[vdW-DF3-opt1] BaZnGa in P-6m2: heat of formation = -0.34 eV atom⁻¹
[RPA@r2SCAN] Ag3Si2 in R-3m: heat of formation = 0.33 eV atom⁻¹
[DFT (LDA)] TlCuSe in P4/nmm: heat of formation = -0.18 eV atom⁻¹; vs measured: formation enthalpy = -80.5 kJ/mol (298 K, EMF)
[MACE-MPA-0 (machine-learned potential)] InGaB3P5 in Cm: heat of formation = -0.08 eV atom⁻¹
[DFT (LDA)] BaSrLuAsO6 in F-43m: heat of formation = -2.94 eV atom⁻¹
[DFT-r2SCAN] YIn3N4 in P-43m: heat of formation = -0.46 eV atom⁻¹
[r2SCAN-L] HfCuGa in P-6m2: heat of formation = -0.40 eV atom⁻¹
[DFT (LDA)] Hf6ZnAg5 in Cmm2 (remark: doubtful: it includes the strain energy of another functional's geometry): heat of formation = -0.13 eV atom⁻¹
[DFT (LDA)] Sc2Ru3Pt in R-3m (remark: doubtful: it includes the strain energy of another functional's geometry): heat of formation = -0.50 eV atom⁻¹
[rMS-RPBEl] Hf2TaNbC4 in I4/mmm (remark: doubtful: it includes the strain energy of another functional's geometry): heat of formation = -0.81 eV atom⁻¹
[rev-vdW-DF2] SrPtSi3 in I4mm: heat of formation = -0.67 eV atom⁻¹
[DFT-HSE06] Nb2Ta2CN2 in Imm2: heat of formation = -0.94 eV atom⁻¹
[PET-MAD-S 1.6 (machine-learned potential)] MoP2 in Fd-3m: heat of formation = 0.58 eV atom⁻¹
[DFT-HSE06] PdV in Pm-3m: heat of formation = -0.33 eV atom⁻¹
[rev-vdW-DF2] Au2Bi2O2SSe in P4mm (remark: doubtful: it includes the strain energy of another functional's geometry): heat of formation = -0.63 eV atom⁻¹
[DFT-r2SCAN] CuAsS in Pmn21: heat of formation = -0.14 eV atom⁻¹; vs measured: CuAsS (Pnma): formation enthalpy = -64.3 kJ/mol (at 298 K, by electromotive force measurements)
[AM05] SrLaI5 in C2/c: heat of formation = -1.78 eV atom⁻¹
[DFT-PBEsol] In3GaP3Sb in Pmm2: heat of formation = -0.16 eV atom⁻¹
[r2SCAN+D3(BJ)] Hg3Zn3Se4Te2 in Cm: heat of formation = -0.43 eV atom⁻¹
[MACE-MPA-0 (machine-learned potential)] Sr2CuInO3S in P4/nmm: heat of formation = -1.90 eV atom⁻¹
[DFT-HSE06] HfTi2 in P-62m (remark: doubtful: it includes the strain energy of another functional's geometry): heat of formation = 0.05 eV atom⁻¹
[PET-MAD-S 1.6 (machine-learned potential)] In2Ga3BSb6 in Pmm2: heat of formation = -0.04 eV atom⁻¹
[BLYP] SrCa2Cd in P4mm: heat of formation = -0.24 eV atom⁻¹
[LAK] Ba4Ir2Pt2C3N in Fmmm (remark: doubtful: it includes the strain energy of another functional's geometry): heat of formation = -0.43 eV atom⁻¹